Calculations on CrGeO4 in I41md, no. 109 with HSE06 yield a largest single-site spin moment (m_max) of 1.880 Bohr magnetons. Calculations on the (100) H2MnOCl2 surface in Pnma, no. 62 (film 8.9 angstroms in thickness) with GGA-PBEsol (remark: doubtful: the result may have an error that comes from the set-up or the analysis) yield a largest single-site spin moment (m_max) of 4.247 Bohr magnetons. With SCAN, we obtain for a neutral In vacancy defect (VIn) (next to 4 P) in In2Al6P5As3 in P3m1, no. 156 (64 atoms/cell) a largest single-site spin moment (m_max) of 0.322 Bohr magnetons. Calculations on the (11-20) ZnMoF6 surface in R-3, no. 148 (film 10.4 angstroms in thickness) with r2SCAN+rVV10 yield a largest single-site spin moment (m_max) of 1.264 Bohr magnetons. With HSE06, we obtain for Ca4CuAg3Co2O4S4 in C222, no. 21 (remark: doubtful) a largest single-site spin moment (m_max) of 2.654 Bohr magnetons. Calculations on CoC4N6 in P42/mnm, no. 136 with LDA+U yield a largest single-site spin moment (m_max) of 2.536 Bohr magnetons. Measurements on CoC4N6 (Pnnm) find an ordered moment of 2.67 μB (for Co, neutron powder diffraction). With GGA-PBEsol, we obtain for the (110) elpasolite Cs2NaFeCl6 surface (film 14.5 angstroms in thickness) a largest single-site spin moment (m_max) of 3.889 Bohr magnetons. Calculations on a neutral Co-on-Mo antisite (CoMo) in TaMoCo5Al in Amm2, no. 38 (32 atoms/cell) with r²SCAN (remark: doubtful) yield a largest single-site spin moment (m_max) of 2.027 Bohr magnetons. With r²SCAN, we obtain for MnAl3 in P42/mnm a largest single-site spin moment (m_max) of 1.175 Bohr magnetons. With r2SCAN+rVV10, we obtain for the (11-20) La2CoRhO6 surface in R-3, no. 148 (film 11.2 angstroms in thickness) a largest single-site spin moment (m_max) of 2.820 Bohr magnetons. Calculations on a neutral Gd vacancy defect (VGd) in GdCu4In in F-43m, no. 216 (24 atoms/cell) with HSE06 (remark: doubtful) yield a largest single-site spin moment (m_max) of 6.907 Bohr magnetons. With HSE06, we obtain for the (001) surface of CsVSe2 in C2/c (8.0 Å film) a largest single-site spin moment (m_max) of 1.988 Bohr magnetons. With r²SCAN, we obtain for the (110) Rh5NiAl4 surface in P4/mmm, no. 123 (film 4.2 angstroms in thickness) a largest single-site spin moment (m_max) of 1.114 Bohr magnetons. Calculations on FrMnF3 in Pm-3m, no. 221 with PBEsol+U yield a largest single-site spin moment (m_max) of 4.678 Bohr magnetons. Calculations on InCrO3 in Pnma with HISS (remark: not the ground state) yield a largest single-site spin moment (m_max) of 2.615 Bohr magnetons. Experimentally, InCrO3 (Pnma) has an ordered moment of 2.5 μB (for Cr, at 1.5 K, by neutron diffraction, on a polycrystal). With r2SCAN+D3(BJ), we obtain for Lu6IrO12 in R-3, no. 148 a largest single-site spin moment (m_max) of 1.376 Bohr magnetons. Calculations on orthorhombic GdAlO3 with r²SCAN yield a largest single-site spin moment (m_max) of 6.926 Bohr magnetons. In experiments on it, the ordered moment is 6.1 μB (for Gd, below 0.83 of the Néel temperature, neutron diffraction). Calculations on the (100) YScCr2O8 surface in I-4m2, no. 119 (film 6.9 angstroms in thickness) with HSE06 yield a largest single-site spin moment (m_max) of 0.849 Bohr magnetons. With HSE06, we obtain for the (010) MnCoB2 surface in Pmc21, no. 26 (film 11.9 angstroms in thickness) a largest single-site spin moment (m_max) of 3.893 Bohr magnetons. Calculations on MgMn2SnO6 in R3, no. 146 with r2SCAN+rVV10 yield a largest single-site spin moment (m_max) of 4.219 Bohr magnetons. Calculations on A-site-ordered perovskite YMn3Al4O12 with mTASK (remark: not the ground state) yield a largest single-site spin moment (m_max) of 3.958 Bohr magnetons. With HSE06, we obtain for Se substituting for O (site 1 of 2) in Rh2O3(II)-type Fe2O3 in Pbcn (1 in 24) a largest single-site spin moment (m_max) of 4.248 Bohr magnetons. With r²SCAN, we obtain for SrMoF6 in P312 a largest single-site spin moment (m_max) of 1.282 Bohr magnetons. Calculations on the (11-20) CoCuO3 surface in R-3, no. 148 (film 7.2 angstroms in thickness) with HISS yield a largest single-site spin moment (m_max) of 1.418 Bohr magnetons.